Calculated properties

crystal & space group & theory & remark & result & expt. \\
\hline
rhombohedral Ta$_6$Co$_7$ & R$\bar{3}$m, rhombohedral & EAM (force field) & - & G$_H$ 50.73 GPa; Young's modulus (Voigt–Reuss–Hill average) 138.4 GPa; C$_{11}$ 256.8 GPa; C$_{12}$ 139.6 GPa; C$_{13}$ 113.0 GPa; C$_{33}$ 286.5 GPa & - \\
In7AlAs3Sb5 & P3m1 & PET-OMat-S (machine-learned potential) & without LO-TO splitting & top zone-centre optical mode 319 cm-1 & - \\
cubic TiSiO$_4$ & F$\bar{4}$3m, cubic & PBEsol+U & doubtful & hole eff. mass (directional harmonic avg.) 1.657 m_e & - \\
LaAlO3 & I4/mcm & PBE & - & computed VBM–CBM gap 3.59 eV & LaAlO3 (R-3c): band gap = 5.6 eV (single crystal, optical measurement) \\